Computed values

compound; space group; case; functional; remark; result; experiment
monoclinic Mo4VSc; No. 12; -; PET-OMat-S (machine-learned potential); without LO-TO splitting; top zone-centre optical mode 277 cm^-1; -
cubic TaTi3Li2O8; No. 212; -; GGA-PBEsol; -; heat of formation -2.81 eV/atom; -
tetragonal TiSnBa2O6; No. 123; relaxed from a Pmm2 structure; r2SCAN meta-GGA; -; calculated Eg^dir 3.258 eV; -
triclinic C10H18Br2N4S2Sn; No. 2; under 3 GPa pressure; PET-OMAD-S+D3(BJ) (machine-learned potential); -; average volume per atom 9.1 Å³ per atom; C10H18Br2N4S2Sn (P-1) at ambient pressure: volume = 11.75 Å³/atom (293 K, diffraction)
orthorhombic CH3Cl3Sn; No. 62; +2.4% shear, axes [001] and [010]; HSE06+D3(BJ); -; calculated energy band gap 5.12 eV; -
Zn3STe2; C222; P2 order; GGA-PBEsol; -; average volume per atom 22.4 Å³ per atom; -
cubic Mn3Ga; Fm-3m; +2% biaxial strain in the (111) plane; DFT-LDA; -; average volume per atom 11.4 Å³ per atom; -
hexagonal Ga3Ag2Ca; No. 191; -; PET-OMAD-S (machine-learned potential); -; compression modulus 68 GPa; -
monoclinic C6H4Br2O2S; No. 7; (001) plane strained biaxially by -1%; r²SCAN+D3(BJ); -; average volume per atom 13.3 Å³ per atom; -
orthorhombic Nb2BaO6; No. 51; (001) plane strained biaxially by +1.2%; PET-OMat-S (machine-learned potential); -; average volume per atom 15.0 Å³ per atom; unstrained Nb2BaO6 (P21/c): volume = 13.86 Å³/atom (diffraction)
UPdSb2; P4/nmm; +1% biaxial strain in the (001) plane; HSE12s; -; calculated energy band gap 0.00 eV; -
rhombohedral Rh3CoSb4S4; No. 146; -; TASK; -; average electron effective mass 2.08 m_0; -